First-principles data

vdW-DF-cx predicts that ZnGeN2 (zinc germanium dinitride) (space group P3m1) has a min. optical phonon freq. at Γ (imag. as negative) of 112.0 cm⁻¹.
GFN1-xTB (tight binding) gives SnSi7C8 (space group P3m1) a min. optical phonon freq. at Γ (imag. as negative) of 67.97 cm⁻¹.
LDA gives Ni6BC2 (space group P-62m) a formation energy per atom of 0.10 eV/atom.
revPBE predicts that LaCu4Ni (space group Cmmm) (-3% biaxial strain in the (001) plane) has an electronic DOS in a window of about ±0.2 eV centered on the Fermi energy of 0.532 states/eV per atom.
PET-OMAD-S (machine-learned potential) gives V2AlC MAX phase (space group P63/mmc) (+2% biaxial strain in the (0001) plane) a strain energy of 9.332 meV per atom and an avg. in-plane stress (+ = tension) of 6.193 GPa.
r2SCAN gives Cd6Se5Te (space group Cm) (+0.75% biaxial strain in the (010) plane) a computed band gap E_g of 0.75 eV.
PBEsol predicts that PtNi3Al4 (space group P4/mmm) (+2% biaxial strain in the (100) plane) has an electronic DOS in a window of about ±0.2 eV centered on the Fermi energy of 0.420 states/eV per atom.
PBE predicts that In3Ag5O4 (space group Pm) has an electronic DOS in a window of about ±0.4 eV centered on the Fermi energy of 0.164 states/eV per atom.
Measurements on unstrained In0.5Ga0.5P (alloy, F-43m) find a band gap of 1.9 eV (295 K). GW (G0W0@PBE) predicts that CuAu-type In0.5Ga0.5P (+2% biaxial strain in the (001) plane) has a computed E_g (direct) of 1.186 eV.
PET-MAD-S 1.6 (machine-learned potential) predicts that Ti5Al2C3 (space group R-3m) (+3% biaxial strain in the (0001) plane, other dimensions held) has a strain energy of 27.45 meV per atom and an avg. in-plane stress (+ = tension) of 10.62 GPa.
PBEsol predicts that ordered Mg0.75Zn0.25Se (space group R-3m) (at 6 GPa) has a reciprocal of the direction-averaged inverse hole effective mass of 0.563 m_e.
PBE gives YAlGa4N6 (space group Cm) an average distance from the Al site to its 4 nearest neighbors of 1.933 Å.
Experimentally, AlN (P63mc) has a band gap of 6.2 eV (2H, 300 K). PBE0@PBE gives wurtzite aluminium nitride a computed E_g (direct) of 6.172 eV.
LDA gives NbTiSe3Te (space group P3m1) (+1.5% biaxial strain in the (0001) plane, other dimensions held) an electronic DOS in a window of about ±0.2 eV centered on the Fermi energy of 0.964 states/eV per atom.
PBEsol gives ThB6 (space group Pm-3m) (-0.8% biaxial strain in the (001) plane) a min. optical phonon freq. at Γ (imag. as negative) of 186.0 cm⁻¹.
PBE+SOC gives HfC (hafnium(IV) carbide) (space group Fm-3m) (on the lattice of NbC) an electronic DOS in a window of about ±0.2 eV centered on the Fermi energy of 0.120 states/eV per atom.